DFT results

| Crystal | Symmetry | Functional | Calculated band gap [eV] | lab value |
|---|---|---|---|---|
| tetragonal CsKO | P4/nmm | HSE | 2.86 | - |
| tetragonal AgLi2Si2 | I41/amd | r²SCAN | 0.00 | - |
| HgIn2O4 | Fd-3m | HSE | 1.62 | - |
| tetragonal ordered In0.25Al0.75Sb | I-42m | r2SCAN+rVV10 | 1.30 | - |
| monoclinic AuO4Re | C2/c | r²SCAN | 2.31 | - |
| hexagonal CaN2Sn | P63/mmc | DD-r2SCANH with spin-orbit coupling | 2.97 | CaN2Sn (R-3m): band gap 2.3 eV (UV-vis diffuse reflectance) |
| MgHg2ZnS4 | P-4m2 | HSE | 1.80 | - |
| orthorhombic KO6Se2Y | Pnma | HSE | 5.71 | - |
| cubic CuPZn | F-43m | r²SCAN | 0.11 | - |
| cubic H6K2Ni | Fm-3m | DD-r2SCANH | 6.33 | - |
| orthorhombic AsNiP2Si2 | Imm2 | GGA-PBEsol | 0.00 | - |
| orthorhombic ClI3 | Pmmn | r2SCAN+rVV10 | 1.30 | - |
| chalcopyrite MgP2Sn | - | DD-RSH-CAM with spin-orbit coupling | 2.28 | - |
| rhombohedral Se4SnSr3 | R3m | DD-r2SCANH with spin-orbit coupling | 1.40 | - |
| CsBC5 | Amm2 | r²SCAN | 0.00 | - |
| rhombohedral Cl6PaRb | R-3 | HSE | 4.25 | - |
| Ba3Ti3O6(BO3)2 | P31m | DD-r2SCANH with spin-orbit coupling | 5.03 | - |
| orthorhombic antimony selenide iodide | Pnma | GW (G0W0@r2SCAN) | 2.17 | band gap 1.61 eV (SbSI type) |
| hexagonal B4OsW | P-6m2 | r²SCAN | 0.00 | - |
| BiMgO(BO3) | Pnma | HSE | 4.65 | - |
| tetragonal F6Ra2Sr | I4/mmm | HSE | 7.87 | - |
| tetragonal ordered Na0.5Li0.5GaS2 | I-4 | r²SCAN | 3.46 | - |
| KBe2F5 | P321 | HSE | 9.64 | - |
| Cd7Se6Br2 | P-4m2 | HSE | 1.79 | - |